According to r2SCAN, an iridium-for-platinum substitution (IrPt) in BaMgPt2Zn (I-4m2) (1 of 10 replaced) has an a-axis lattice constant of 4.312 angstrom, a cell length c of 11.59 angstrom, an average bond length at the dopant site (5 nearest neighbors) of 2.624 angstrom and a volumetric strain based on volume per atom of -0.375 %.

According to PBEsol, a gold-for-platinum substitution (AuPt) (4-fold site) in La2CoPt3Ge4 (C222) (1 of 9 replaced) has an a-axis lattice constant of 6.078 angstrom, a lattice parameter b of 6.088 angstrom, a cell length c of 10.08 angstrom, an average bond length at the dopant site (4 nearest neighbors) of 2.539 angstrom and a volumetric strain based on volume per atom of 0.625 %.

At the HSE06 level, silica (SiO2) (Cc) shows an a-axis lattice constant of 5.091 angstrom, a lattice parameter b of 8.732 angstrom and a cell length c of 8.363 angstrom. As measured, it has a = 18.54, b = 4.99, c = 23.83 Å (X-ray diffraction, on the paper's own axes).

At the HSE06 level, a nitrogen-for-oxygen substitution (NO) in BaBe2ZnB2O6F2 (P-3) (16.7% N-doped) shows an a-axis lattice constant of 4.583 angstrom, a cell length c of 8.121 angstrom, a mean separation between the doped site and its nearest neighbour (NN) of 1.454 angstrom and a volumetric strain based on volume per atom of 5.083 %.

According to r2SCAN+rVV10, W3MoS2Te6 (Pmm2) has an a-axis lattice constant of 3.439 angstrom, a lattice parameter b of 13.98 angstrom and a cell length c of 5.963 angstrom.

At the r2SCAN level, Mg substituting for Zn in CaPtZnAl2 (I4mm) (1 in 9) shows an a-axis lattice constant of 4.176 angstrom, a cell length c of 11.06 angstrom, an average bond length at the dopant site (5 nearest neighbors) of 2.770 angstrom and a volumetric strain based on volume per atom of 1.151 %.

According to PBEsol, a ruthenium-for-strontium substitution (RuSr) in strontium orthostannate (Sr2SnO4) (P42/ncm) (1 of 8 replaced) has an a-axis lattice constant of 5.745 angstrom, a cell length c of 12.37 angstrom, an average bond length at the dopant site (7 nearest neighbors) of 2.576 angstrom and a volumetric strain based on volume per atom of -1.355 %.

According to r2SCAN, Li substituting for Pb (site 2 of 4) in Pb8Se5Te3 (R-3m) (12.5% Li) has an a-axis lattice constant of 4.384 angstrom, an average bond length at the dopant site (6 nearest neighbors) of 3.002 angstrom and a volumetric strain based on volume per atom of -3.989 %.